DFT results

We ran r2SCAN on SiSe2 (I-42d) (+3.6% biaxial strain in the (001) plane, other dimensions held) and found that its mean distance to the nearest neighbour is 2.301 Å, its shortest distance from Se to its first shell of neighbours is 2.301 Å and its longest distance from Se to its first shell of neighbours is 2.301 Å. When ZrTiPd (P4/nmm) (+0.8% biaxial strain in the (001) plane) is calculated with EAM (force field) (remark: doubtful: it relaxed to a cell whose proportions differ from the given one's by over 8%; without LO-TO splitting), the top optical phonon is 236 cm⁻¹. When Ti6O (P-31m) is calculated with PBEsol, the volume is 14.8 Å³ per atom. As measured, it has a volume of 15.43 Å³/atom (diffraction). When CdZnSeTe (P3m1) (-4.5% biaxial strain in the (0001) plane) is calculated with PET-MAD-S 1.6 (machine-learned potential), the volume is 26.9 Å³ per atom.